First-principles data

Formula	Space group	Case	Functional	Remark	Result	measured
rhodium monophosphide	Cmcm, No. 63	-	HSE12s+SOC	-	density of states N(E) averaged over approximately E<sub>F</sub> ± 0.2 eV 0.386 states/eV per atom; average Fermi velocity 4.417 10⁵ m/s	-
InGa<sub>3</sub>AlN<sub>5</sub>	R3m, No. 160	(0001) in-plane biaxial strain of -1.6%	HISS	-	theoretical lowest direct bandgap 2.821 eV; E<sub>strain</sub> 8.702 meV atom⁻¹; mean biaxial stress (tension positive) -7.616 GPa	-
Na2ZnGeS3Te	Cm	-	PBEsol	-	cell volume per atom 23.6 A^3/atom	-
Nb<sub>2</sub>CuAl	I4/mmm, No. 139	-	PBEsol	-	c<sub>13</sub> 148.8 GPa; c<sub>33</sub> 195.3 GPa; c<sub>44</sub> 124.9 GPa; isotropically averaged Drude plasma energy 5.369 eV; ħω_p,ab 6.224 eV; Drude plasma energy ħω_p along the c axis 3.003 eV	-
Ga<sub>5</sub>P<sub>2</sub>As<sub>3</sub>	Imm2, No. 44	-	PET-OMat-S+D3(BJ) (machine-learned potential)	without LO-TO splitting	maximum zone-center phonon frequency (no LO-TO splitting) 367 cm^-1	-
GeTiO4	Cmmm	-	r2SCAN	-	bulk modulus K 240 GPa	-
Ag2GeTe2S	Cmc21	-	PBEsol	-	G<sub>VRH</sub> 13.67 GPa; Hill-averaged Young's modulus 37.63 GPa; maximum zone-centre vibrational frequency of the computational cell 305.6 cm^-1; energy relative to the composition-weighted average of Ag<sub>2</sub>GeS<sub>3</sub> and Ag<sub>2</sub>GeTe<sub>3</sub> in their Cmc21 forms 24.95 meV atom⁻¹; Poisson's ratio ν<sub>H</sub> in the Hill approximation 0.377; longitudinal sound velocity v<sub>l</sub> (polycrystalline) 3.418 km s⁻¹	-
hafnium oxide	P4<sub>2</sub>/nmc, No. 137	(110) in-plane biaxial strain of -3%	HSE06+BSE	-	refractive index at 589 nm including excitonic effects 2.270	unstrained HfO2 (phase not stated): refractive index 1.95 (infrared)
Cs<sub>3</sub>ClI<sub>2</sub>	P-3m1, No. 164	-	HSE06	-	theoretical energy gap 4.90 eV	-
LaCo2Ge2	I4/mmm	-	HSEsol	-	cell volume per atom 16.3 A^3/atom	-
MgZnAl	Cmcm, No. 63	-	HSE06	-	theoretical energy gap 0.00 eV	-
wurtzite AlAs	P63mc	at 2 GPa	HSE03	-	cell volume per atom 22.3 A^3/atom	AlAs (F-43m) at ambient pressure: volume 22.67 Å³/atom (diffraction)
Pd<sub>3</sub>Ge<sub>2</sub>	P-3m1, No. 164	-	PBEsol	-	bulk resistivity × MFP, c direction 9.250 10⁻¹⁶ Ω m²	-
Sc5Al2N7	R-3m	-	r2SCAN	-	cell volume per atom 10.5 A^3/atom	-
Ge<sub>4</sub>RuP<sub>4</sub>	P1, No. 1	-	HSE06	-	cell volume per atom 18.0 A^3/atom	-
Ga<sub>4</sub>AlP<sub>2</sub>As<sub>3</sub>	R3m, No. 160	(0001) in-plane biaxial strain of -3%	HSE06	-	relative change in the (0001) interplanar spacing 1.415 %	-
NiPtBr<sub>6</sub>	R-3, No. 148	-	r2SCAN	not the ground state	lowest zone-centre optic mode frequency (negative when imaginary) 61.72 cm^-1	-
CdZnSSe	R3m	-4.5% uniaxial strain along [0001], other dimensions held	PBE0	-	theoretical lowest direct bandgap 2.523 eV	Cd0.5Zn0.5S0.5Se0.5 (wurtzite, P63mc): band gap 2.43 eV (film, 300 K, optical transmission)
Ga<sub>2</sub>At<sub>3</sub>	I4<sub>1</sub>/amd, No. 141	-	LDA	doubtful	E<sub>form</sub> -0.27 eV atom⁻¹	-
Pt2CuAl	P4/mmm	-	PBEsol	-	basal-plane resistivity scaling figure of merit (ρ<sub>0λ</sub>) 24.50 10⁻¹⁶ Ω m²; bulk resistivity × MFP, c direction 16.51 10⁻¹⁶ Ω m²	-
Sr<sub>2</sub>RuGa	R3m, No. 160	(0001) in-plane biaxial strain of +0.75%	r2SCAN	-	cell volume per atom 33.3 A^3/atom	-
In3GaP3As	Pm	at 2 GPa	rMS-RPBEl	-	theoretical lowest direct bandgap 0.729 eV	-
BeNa<sub>2</sub>I<sub>3</sub>Br	Cm, No. 8	-	PBEsol	-	m<sub>h</sub>* (harmonic average over directions) 1.236 m_0; G<sub>VRH</sub> 4.50 GPa; Hill-averaged Young's modulus 11.55 GPa; Poisson's ratio ν<sub>H</sub> in the Hill approximation 0.284; longitudinal sound velocity v<sub>l</sub> (polycrystalline) 2.030 km s⁻¹	-
alumina	Pbcn, No. 60	-	PBEsol	-	lowest zone-centre optic mode frequency (negative when imaginary) 203.3 cm^-1; mean electronic dielectric constant ε<sub>∞</sub> 3.439; polarization-averaged long-wavelength refractive index 1.854	Al2O3 (phase not stated): electronic permittivity 3.1 (from n squared), refractive index 1.76 (at 760 nm)
Sr<sub>2</sub>PtZn	R3m, No. 160	-	MACE-MPA-0 (machine-learned potential)	-	G<sub>VRH</sub> 10.92 GPa; Hill-averaged Young's modulus 28.30 GPa; c<sub>11</sub> 54.95 GPa; c<sub>12</sub> 28.26 GPa; c<sub>13</sub> 9.28 GPa; c<sub>33</sub> 26.54 GPa	-
Ga<sub>5</sub>N<sub>2</sub>Sb<sub>3</sub>	R3m, No. 160	-	r2SCAN	-	E<sub>form</sub> 0.14 eV atom⁻¹	-
LaScO<sub>2</sub>S	P4mm, No. 99	-	HSE06+BSE	doubtful	binding energy of the first direct exciton 0.466 eV; excitation energy of the lowest-lying bright excitonic state 4.228 eV; refractive index at 589 nm including excitonic effects 2.322	-
WNbGe<sub>2</sub>Si<sub>2</sub>	Cm, No. 8	-	BEEF-vdW	-	density of states N(E) averaged over approximately E<sub>F</sub> ± 0.2 eV 0.274 states/eV per atom	-
Hf<sub>2</sub>FePd<sub>9</sub>	P-3m1, No. 164	-	HSE06	not the ground state	theoretical energy gap 0.00 eV	-
CoIrPt<sub>4</sub>	C2/m, No. 12	-	PBEsol+SOC	-	density of states N(E) averaged over approximately E<sub>F</sub> ± 0.4 eV 1.282 states/eV per atom; largest on-site spin moment 1.917 μ_B; maximum absolute site-resolved orbital moment m<sub>orb</sub> 0.031 μ_B	-
GeSi<sub>5</sub>	I-4m2, No. 119	external pressure of 1 GPa	vdW-DF3-opt2	-	cell volume per atom 20.5 A^3/atom	-
Mg2ScAl	P4/mmm	-	PET-OMAD-S (machine-learned potential)	-	lowest zone-centre optic mode frequency (negative when imaginary) 175.1 cm^-1	-